{"compound": "Bi₃SbSeSTe₄", "system": "nanosheet", "method": "DFT (PBEsol)", "mixing enthalpy ΔH_mix with respect to Bi₃SbSe₂Te₄ and Bi₃SbS₂Te₄ in the same 2D structure [meV atom⁻¹]": 1.117}
{"compound": "ZrTiSi2", "space_group": "Pmn21", "method": "DFT (PBEsol)", "V/N [Å³ per atom]": 15.9}
{"compound": "Sb₂Se₂Te", "space_group": "No. 160", "method": "DFT-LDA", "remark": "doubtful: it includes the strain energy of another functional's geometry", "formation enthalpy [eV/atom]": -0.21}
{"compound": "ordered Mg₀.₅Cd₀.₅S", "space_group": "No. 160", "system": "As substituting for S (AsS) (next to 1 Cd and 3 Mg), 1 in 14", "method": "PBE+D3(BJ)", "net spin magnetisation per cell [Bohr magnetons]": 1, "max. atomic spin moment ms [Bohr magnetons]": 0.488}
{"compound": "ordered Sn₀.₁Si₀.₉", "space_group": "No. 160", "system": "As substituting for Sn (AsSn), 1 in 4", "method": "r2SCAN+rVV10", "substitution energy E_sub [eV]": -0.24}
{"compound": "HfOS", "space_group": "No. 198", "method": "DFT (PBEsol)", "unit-cell edge length a [Å]": 5.653, "ρ [g/cc]": 8.330, "mean nearest-neighbour distance [Å]": 2.236, "closest atom–atom distance [Å]": 2.067, "experiment": "a = 5.682 Å (single crystal, X-ray diffraction)"}
{"compound": "Cs₂ZrPAs", "space_group": "No. 71", "system": "(100) face, 10.3 Å film", "method": "DFT (PBE)", "mean nearest-neighbour distance [Å]": 2.923, "slab thickness d between the centres of the outermost atoms [Å]": 9.130, "closest atom–atom distance [Å]": 2.401}
{"compound": "HfSn₂GeO₈", "space_group": "No. 47", "method": "r2SCAN meta-GGA", "computed bandgap [eV]": 1.89}